Q: What does DFT-r2SCAN give for Ni2In-type Co₂Ge?
A: The cell volume per atom is 11 A^3/atom.

Q: What does PET-OMat-S (machine-learned potential) give for diamond cubic Si in Fd-3m?
A: The cell volume per atom is 20 A^3/atom.
Experiment gives it a volume of 20.02 Å³/atom (298 K, diffraction).